Simulation summary

| crystal | symmetry | system | theory | result | lab value |
|---|---|---|---|---|---|
| orthorhombic SrMg2Pd | Cmcm | (010) face | r²SCAN | surface energy σ 0.61 J/m2 | - |
| orthorhombic VCr2Si6 | C222 | - | r²SCAN | shear modulus of elasticity 171 GPa; elastic modulus 401 GPa | - |
| distorted infinite-layer CaFeO2 | - | (001) face | r2SCAN+U+rVV10 | surface energy σ 1.29 J/m2 | - |
| Zn2VN3 | Cmc21 | - | an optimally tuned hybrid with spin-orbit coupling | theoretical energy gap 2.17 eV | Zn2VN3 (alloy, P63mc): band gap 2.15 eV (film, optical transmittance edge) |
| cinnabar-type mercury(II) selenide | - | germanium substitutional on selenium | r2SCAN+rVV10, against HSE06's band edges | donor CTL below the CB minimum 0.84 eV; acceptor charge transition level referenced to the VBM 0.77 eV; deepest defect level measured from the nearest band edge 0.65 eV | - |
| orthorhombic YMoC2 | Pnma | (001) face | r²SCAN | surface energy σ 1.77 J/m2 | - |
| cubic calcium monosulfide | F-43m | (110) face | r²SCAN | surface energy σ 0.59 J/m2 | - |
| orthorhombic LaZn3In | Cmme | (110) face | r²SCAN | r2SCAN molecular adsorption energy of NH3 -0.88 eV | - |
| orthorhombic copper germanium selenide | - | - | r²SCAN | mass per unit volume 5.59 g/cc; energy above the convex hull of competing phases 12 meV atom⁻¹; density of states at the Fermi level 0.12 per eV per atom | density 5.65 g/cm³ |
| trigonal SrInGeH | P3m1 | - | r2SCAN+rVV10 | net spin moment 0.00 Bohr magnetons per atom | - |
| Hf3SiO8 | I-42m | - | HSE | static k value 19.5 | - |
| Cd2SeS | P3m1 | - | r²SCAN | theoretical minimum direct energy gap 1.21 eV | - |